Simulation summary

Calculations on a neutral K interstitial in K4Cu2AsSb (Amm2) (32-atom cell) with DFT-HSE06 yield a calculated largest eigenvalue gap in the neighborhood of the Fermi level of 1.402 eV and a calculated ε(lowest unoccupied) − ε(highest occupied) of 0.000 eV. Calculations on the Sb_Bi defect in Bi1 Mg2 O6 Sc1 (R3) (substitution level 1/4) with mBEEF yield a calculated largest eigenvalue gap in the neighborhood of the Fermi level of 2.635 eV and a calculated ε(lowest unoccupied) − ε(highest occupied) of 2.635 eV. With HSE12, we obtain for Cd1 Pb2 Se2 Te1 (P-3m1) a calculated largest eigenvalue gap in the neighborhood of the Fermi level of 1.135 eV and a calculated ε(lowest unoccupied) − ε(highest occupied) of 1.135 eV. Calculations on the Se_Ti defect in beta-Ba2TiO4 (substitution level 1/4) with DFT-PBEsol yield a calculated largest eigenvalue gap in the neighborhood of the Fermi level of 3.004 eV and a calculated ε(lowest unoccupied) − ε(highest occupied) of 3.004 eV. Calculations on the Vac_S× defect (site 1 of 4) in Ge1 K1 S4 Y1 (P21) (supercell of 28 atoms) with DFT-HSE06 yield a calculated largest eigenvalue gap in the neighborhood of the Fermi level of 2.962 eV and a calculated ε(lowest unoccupied) − ε(highest occupied) of 2.962 eV. Experiment gives undoped Ge1 K1 S4 Y1 (P21) a band gap of 3.15 eV. Calculations on the Vac_Ca× defect in Ca1 Cr1 F6 (R-3) (supercell of 32 atoms) with LC-ωPBE (remark: doubtful) yield a calculated largest eigenvalue gap in the neighborhood of the Fermi level of 3.455 eV. With HSEsol, we obtain for P2S3 (Pmn21) a calculated largest eigenvalue gap in the neighborhood of the Fermi level of 3.237 eV and a calculated ε(lowest unoccupied) − ε(highest occupied) of 3.237 eV. With DFT-HSE06, we obtain for the Co_Li defect in Hf2 Li1 O6 Sc1 (R3) (substitution level 1/4) (remark: doubtful) a calculated largest eigenvalue gap in the neighborhood of the Fermi level of 2.611 eV. Calculations on the Ni_Zn defect (site 2 of 3) in 6H-ZnS (substitution level 1/18) with PBE0 (remark: doubtful: the k-mesh, or the interpolation on it, may be too coarse) yield a calculated largest eigenvalue gap in the neighborhood of the Fermi level of 1.189 eV and a calculated ε(lowest unoccupied) − ε(highest occupied) of 0.000 eV. Experimentally, undoped ZnS (6H, P63mc) has a band gap of 3.84 eV. Calculations on the Cd_Ba× defect in Ba2 Cd1 O6 Te1 (R-3) (supercell of 30 atoms) with DD-r²SCANH yield a calculated largest eigenvalue gap in the neighborhood of the Fermi level of 3.829 eV and a calculated ε(lowest unoccupied) − ε(highest occupied) of 3.829 eV. Experiment gives undoped Ba2 Cd1 O6 Te1 (I4/m) a band gap of 3.3 eV (powder, diffuse reflectance). Calculations on Mg2C3 (C2/m) with DFT-HSE06 yield a calculated largest eigenvalue gap in the neighborhood of the Fermi level of 2.326 eV and a calculated ε(lowest unoccupied) − ε(highest occupied) of 2.326 eV. With DFT-HSE06, we obtain for a freestanding sheet of Se2 W1 a calculated largest eigenvalue gap in the neighborhood of the Fermi level of 2.197 eV and a calculated ε(lowest unoccupied) − ε(highest occupied) of 2.197 eV.